crystal, symmetry, system, theory, remark, result, measured
rhombohedral ZnSnF6, R-3, "(0001) biaxial strain, ε = -1.5%", DFT (r2SCAN), without LO-TO splitting, top optical phonon 615 cm⁻¹, -
rhombohedral YLiSTe, R-3m, -, PET-OMAD-S (machine-learned potential), without LO-TO splitting, top optical phonon 308 cm⁻¹, -
orthorhombic HgSe, Pmmn, -, hybrid DFT (HSE06), -, calculated band gap 0.33 eV, HgSe (F-43m): band gap 0.0 eV (zero-gap material)
orthorhombic Cd2AlNO2, Cmc2_1, -, r²SCAN+D3(BJ), -, mean electron mass 0.26 electron masses, -
tetragonal MgCdSn2P4, I-4, -, BEEF-vdW, -, mean electron mass 0.09 electron masses, -
tetragonal TaMoVCrC2, P4mm, [110] axis strained uniaxially by +2%, DFT (r2SCAN), -, lattice constant a 3.129 Å; lattice constant c 7.104 Å; density 9.643 g/cm³; mean distance to the nearest neighbour 2.015 Å; shortest distance from Ta to its first shell of neighbours 2.143 Å; longest distance from Ta to its first shell of neighbours 2.237 Å, -
tetragonal Co2NiPt2Cu, I4/mmm, -, PET-OMat-S (machine-learned potential), -, energy of formation -0.08 eV per atom, -
delafossite AgInO2, -, -, rSCAN, -, volume 14.8 Å³ per atom, volume 14.63 Å³/atom (diffraction)
WPtNi2, I-4m2, -, DFT (r2SCAN), -, lattice constant a 3.653 Å; lattice constant c 7.703 Å; density 16.03 g/cm³; mean distance to the nearest neighbour 2.583 Å, -
tetragonal Y2ScInN4, P4/mmm, "(001) biaxial strain, ε = +1.5%", DFT (r2SCAN), -, "energy relative to the unstrained cell 6.566 meV/atom; mean in-plane stress, positive in tension 5.018 GPa", -
monoclinic CsRbCdZn2O4, Cm, -, DFT (LDA), -, mean electron mass 0.30 electron masses, -
cubic V4SnTe8, F-43m, -, optPBE-vdW, -, energy of formation -0.28 eV per atom, -